According to r2SCAN, CsLi2AlO3 (#40) has a cell volume per atom of 13 Å^3/atom.
At the r2SCAN+U level, CuTcO4 (#227) shows a shear modulus G of 13 GPa and a modulus of elasticity in tension of 37 GPa.
At the HSE06, as a correction to r2SCAN+rVV10 level, the CsLi4AlAs2S (010) surface (#72) shows a HSE06 ionization potential of 1.29 eV and an electron affinity χ calculated with HSE06 of -0.98 eV.
According to r2SCAN+rVV10, HgSnSe (#67) (remark: with most of the surface rearranged) has an elongation of the equilibrium morphology of 1, an equilibrium crystal shape (ECS) flatness of 1.07, a percentage area of the main crystallographic form in the equilibrium habit of 24 %, a Wulff-averaged surface energy of 0.39 J m⁻², a formation energy E_f of 5 nm NPs of -0.196 eV/atom and an ECS sphericity of 0.96.
At the r2SCAN level, Ba2TeSe5 (Pmmn) shows a total magnetic moment per atom of 0.0 μB/atom.
According to vdW-DF-cx, Mg3HfTi2N6 (#12) has a calculated Eg of 0.5 eV.
At the r2SCAN level, AlHf6Ge13O38(AsO4) (#2) shows a total magnetic moment per atom of 0.0 μB/atom.
According to r2SCAN, Ta7PtB8 (#59) has a compression modulus of 302 GPa.
At the r2SCAN level, CuAl3 (#25) (no spin) shows a shear modulus G of 15.2 GPa and a modulus of elasticity in tension of 43.4 GPa.
At the DD-r2SCANH with spin-orbit coupling level, Ba8Mo8O31(O2) (P1) shows a difference between the lowest direct and fundamental band gaps (E_dir − Eg) in DD-r2SCANH of 0.08 eV.
According to r2SCAN+rVV10, RbGd2AlTa2O10 (#14) has a total magnetic moment per atom of 0.0 μB/atom.
At the r2SCAN level, La2W2O9 (#60) shows an EST (hole) of 0.69 eV and an ε_STH − ε_VBM of 1.94 eV.
According to r2SCAN+rVV10, Hf6Ga3Ge6SiTe2 (#44) has a compression modulus of 71 GPa.
At the HSE06 level, Zr2N2Po (#139) shows a calculated Eg of 0.0 eV.
According to r2SCAN+rVV10, the LaNi3 (01-15) surface (#166) has a vacuum work function of 3.0 eV.
According to r2SCAN, Zr3TaC4 (#221) has a crystallographic density Dx of 8.35 g/cm3, a decomposition energy (negative if stable) of 26 meV/atom, a cohesive energy of the solid of 7.87 eV/atom and a DOS at the Fermi level of 0.20 per eV per atom.
According to r2SCAN, the Ti3BO (120) surface (#31) has a vacuum work function of 3.4 eV.
According to r2SCAN+U, the CuMg4O5 (01-3) surface (#2) has a γ_surf of 1.0 J m⁻².
According to r2SCAN, La6N5F (#15) has a crystallographic density Dx of 6.92 g/cm3, a decomposition energy (negative if stable) of -31 meV/atom, a cohesive energy of the solid of 5.87 eV/atom and a DOS at the Fermi level of 0.26 per eV per atom.
At the HSE06 level, Na2SiAs2 (Ibam) shows a calculated direct band gap of 1.63 eV.
At the r2SCAN level, SrGe6N8 (#44) shows a total magnetic moment per atom of 0.0 μB/atom.
At the r2SCAN level, quadruple perovskite NdCu3Ru4O12 shows an E_f of -1.4 eV/atom.
According to r2SCAN, Ca3(AsO4)2 (C2/c) has a calculated Eg of 4.7 eV.
At the a search for surface states (r2SCAN) level, BaMg3Ga2Ge2O10Cl2 (#5) shows a calculated combined extension of occupied and unoccupied surface states into the gap of 0.24 eV, a calculated in-gap extent of occupied surface states above the bulk VBM of 0.24 eV and a calculated in-gap extent of unoccupied surface states below the bulk CBM of 0.00 eV.
According to r2SCAN, SbB7O12 (#1) has an E_f of -2.4 eV/atom.
According to r2SCAN, the (01-13) surface of Ga23Si2As12P11 (P3m1) (remark: may be polar) has a γ_surf of 0.9 J m⁻².
At the r2SCAN level, Li2ScHfN3 (#11) shows a compression modulus of 158 GPa.
According to RPBE, the LiNiSn (111) surface (#216) has a RPBE adsorption energy of H of -0.37 eV.
According to r2SCAN+rVV10, Li2Tl3AgIn6Se12 (C2/m) has a cell volume per atom of 24 Å^3/atom.
At the r2SCAN+rVV10 level, Ge30Sb7 (#10) shows an E_f of 0.1 eV/atom.
In the lab, K2ZnSe2 (Ibam) shows a band gap of 3.4 eV (powder, diffuse reflectance). According to HSE06, K2ZnSe2 (#72) has a calculated Eg of 3.2 eV.
At the r2SCAN+rVV10 level, magnesium dioxide (MgO2) (#58) shows a shear modulus G of 85 GPa and a modulus of elasticity in tension of 214 GPa.